With DFT-HSE06, we obtain for Sc8Pt4Cu2ZnCd in P2/m (-2.4% biaxial strain in the (001) plane) a cell volume per atom of 17.7 A^3/atom.
With HSE06+D3, we obtain for trigonal CaAl2SnO6 in #164 a cell volume per atom of 11.2 A^3/atom.
With PET-OMat-S (machine-learned potential), we obtain for trigonal PdNi6Sn4 in #156 a cell volume per atom of 15.4 A^3/atom.
Calculations on monoclinic In2AlP2As in #8 with DFT-HSE06 yield a cell volume per atom of 24.6 A^3/atom.
With DFT-r2SCAN, we obtain for trigonal Pb3TaTi2O9 in #164 a cell volume per atom of 12.7 A^3/atom.
Calculations on triclinic Ga2Al2PSb3 in #1 (ordering with P1 symmetry, 42% of pairs unlike) with DFT-HSE06 yield a cell volume per atom of 26.7 A^3/atom.
With optB86b-vdW, we obtain for ZrGeO4 in R-3m a cell volume per atom of 10.2 A^3/atom. Measurements on ZrGeO4 (I41/a) find a volume of 10.41 Å³/atom (diffraction).
Calculations on tetragonal CuIn2S4 in #82 with MACE-MPA-0 (machine-learned potential) yield a cell volume per atom of 23.9 A^3/atom.
With DFT-r2SCAN, we obtain for monoclinic Cs2CaZn2S4 in #12 a cell volume per atom of 26.7 A^3/atom.
With DFT (LDA), we obtain for LuAgOSe in P4/nmm a cell volume per atom of 16.6 A^3/atom.
With DFT-HSE06, we obtain for orthorhombic MgZnSe2 in #31 a cell volume per atom of 24.7 A^3/atom.
With DFT-PBEsol, we obtain for monoclinic BAl3As2P2 in #6 a cell volume per atom of 19.1 A^3/atom.
Calculations on trigonal rubidium lithium molybdate in #159 (biaxial ε∥ = +0.5%, (0001) plane) with MACE-MPA-0+D3(BJ) (machine-learned potential) yield a cell volume per atom of 18.5 A^3/atom.
With SevenNet-0 (machine-learned potential), we obtain for orthorhombic calcium tetraborate in #63 a cell volume per atom of 8.5 A^3/atom.
With DFT-PBEsol, we obtain for orthorhombic TaMnIr2 in #47 (remark: not the ground state) a cell volume per atom of 14.2 A^3/atom.
Calculations on MgBi2O6 in P42/mnm (-1.5% uniaxial strain along [110]) with TM yield a cell volume per atom of 12.8 A^3/atom.
With DFT-PBEsol, we obtain for orthorhombic Co2OS in #59 a cell volume per atom of 10.1 A^3/atom.
Calculations on tetragonal Sn2HgS3 in #139 with r²SCAN+rVV10 yield a cell volume per atom of 22.8 A^3/atom.
Calculations on orthorhombic MgZnNa4Si2Se8 in #38 (under an applied pressure of 3 GPa) with DFT-PBEsol yield a cell volume per atom of 24.7 A^3/atom.
With DFT-r2SCAN, we obtain for tetragonal BaMgNi5P2 in #123 (ε_[110] = -0.5%, uniaxial) a cell volume per atom of 15.5 A^3/atom.
With rev-vdW-DF2, we obtain for orthorhombic CdSnO2 in #31 (ε_[010] = -0.75%, uniaxial) a cell volume per atom of 15.7 A^3/atom.
With PET-OMAD-S (machine-learned potential), we obtain for K2PdS2 in Immm a cell volume per atom of 23.5 A^3/atom.
With PET-OMat-S (machine-learned potential), we obtain for Co5Ge3 in Cmmm (+2.4% biaxial strain in the (010) plane) a cell volume per atom of 12.0 A^3/atom.
Calculations on TiPt3Cu2 in Cmmm with DFT-r2SCAN yield a cell volume per atom of 14.0 A^3/atom.